Computed values

According to HSE06, Zn5Al6SiO16 [P2/m, No. 10] has a calculated least direct gap of 4.99 eV, a density of 4.83 g/cm³ and an energy above competing phases of 35 meV/atom. At the HSE06 level, γ-Si3N4 [Fd-3m] shows a calculated least direct gap of 4.80 eV. In experiments on Si3N4 (Fd-3m), the band gap is 4.85 eV (powder, soft X-ray emission and absorption). According to HSE06, MgB8H6 [C2/m, No. 12] has a calculated least direct gap of 3.53 eV. According to HSE06, CsSrFe3O6 [P21, No. 4] has a calculated least direct gap of 4.23 eV and a density of 3.97 g/cm³. According to r2SCAN+U, RuV2O5 [P2/c] has a calculated least direct gap of 0.15 eV. At the r2SCAN+U level, Li2NiO2 [Cmc21, No. 36] shows a calculated least direct gap of 2.92 eV. At the r2SCAN+U level, Ni3Fe8TeO18 [P3, No. 143] shows a calculated least direct gap of 1.97 eV. According to HSE06, Mg2Ti3O8 [P63mc, No. 186] has a calculated least direct gap of 4.51 eV. According to HSE06, Zn3TeSe2 [Imm2, No. 44] has a calculated least direct gap of 2.12 eV. According to HSEsol, NaMgSb [P4/nmm] has a calculated least direct gap of 1.71 eV, a calculated band gap with spin-orbit coupling of 1.36 eV, a density of 3.48 g/cm³ and an energy above competing phases of -119 meV/atom. At the r2SCAN+U level, Cr4WO12 [C2/c, No. 15] shows a calculated least direct gap of 1.99 eV. At the HSE06 level, MgCd2TeSe2 [I-4m2, No. 119] shows a calculated least direct gap of 1.84 eV. According to r2SCAN+rVV10, Ge2Se5 [C2221] has a calculated least direct gap of 1.64 eV. At the r2SCAN level, YAl3N4 [P63mc, No. 186] shows a calculated least direct gap of 3.55 eV. According to HSE06, Hg2CdF6 [Cmce, No. 64] has a calculated least direct gap of 3.47 eV. According to HSE06+D3, ZnGa(CN2)N [P-421m, No. 113] has a calculated least direct gap of 3.41 eV and a density of 4.34 g/cm³. At the r2SCAN+U+rVV10 level, NiSc2SbO6 [R3] shows a calculated least direct gap of 2.37 eV. According to r2SCAN, SrO2 [P1, No. 1] has a calculated least direct gap of 1.89 eV. At the HSE06 level, GeTcO4 [P2/c] shows a calculated least direct gap of 2.85 eV. At the r2SCAN+rVV10 level, SnMoO3 [P-1, No. 2] shows a calculated least direct gap of 0.47 eV. According to HSE06, BeMnS2 [R3m, No. 160] has a calculated least direct gap of 3.03 eV. According to HSEsol, Li2CdGe [F-43m, No. 216] has a calculated least direct gap of 0.32 eV, a density of 5.09 g/cm³ and an energy above competing phases of -26 meV/atom. According to HSE06, Ba2SnTcO6 [P4/mmm, No. 123] has a calculated least direct gap of 1.73 eV, a density of 7.23 g/cm³ and an energy above competing phases of 10 meV/atom. At the HSE06 level, ThZrSe2S2 [P2/m, No. 10] shows a calculated least direct gap of 2.05 eV and a calculated band gap with spin-orbit coupling of 2.00 eV.